DFT results

When Ti8C5 (R-3m, no. 166) is calculated with r2SCAN, the cell volume per atom is 12.4 A^3/atom. We ran r2SCAN on Co3P (Cmcm, no. 63) and found that its cell volume per atom is 11.2 A^3/atom. We ran r²SCAN+rVV10 on P4S6 (P21/c) and found that its cell volume per atom is 23.5 A^3/atom. When Li3Pd4Be16Al (I-42m, no. 121) is calculated with r2SCAN, the cell volume per atom is 9.6 A^3/atom. In the lab, Cd (P63/mmc) shows a volume of 21.59 Å³/atom (diffraction). We ran r2SCAN on Cd (Fm-3m, no. 225) (spin-unpolarized) and found that its cell volume per atom is 21.7 A^3/atom. We ran r²SCAN+rVV10 on SmBi8 (P-3m1, no. 164) and found that its cell volume per atom is 34.1 A^3/atom. When BaNiTe2 (Cmcm, no. 63) is calculated with r2SCAN, the cell volume per atom is 32.8 A^3/atom. Experimentally, TeO2 (P41212) has a volume of 14.70 Å³/atom (diffraction). When TeO2 (I4_1/amd, no. 141) is calculated with HSE06, the cell volume per atom is 16.0 A^3/atom.